Computed values

ZrGe2SiO8 (Pmmm) | DFT-PBE | mean atomic volume: 10.3 Å3/atom
Al3In3SbAs4P (Cm) | DFT-PBEsol | mean atomic volume: 25.8 Å3/atom
ordered Ga0.5Al0.375In0.125Sb (P3m1) | DFT-PBE | mean atomic volume: 30.9 Å3/atom
IrPt (C2/m) | DFT-PBE | mean atomic volume: 15.1 Å3/atom
LiMg7 (Im-3m) | MEAM (force field) | mean atomic volume: 22.5 Å3/atom
WVS4 (C2/m) | r²SCAN+D3(BJ)-ATM | mean atomic volume: 17.7 Å3/atom
δ-tungsten mononitride | PET-MAD-S 1.6 (machine-learned potential) | mean atomic volume: 10.1 Å3/atom; vs measured: volume 10.23 Å³/atom (diffraction)
FeNi4 (C2/m) | DFT-PBE | mean atomic volume: 11.0 Å3/atom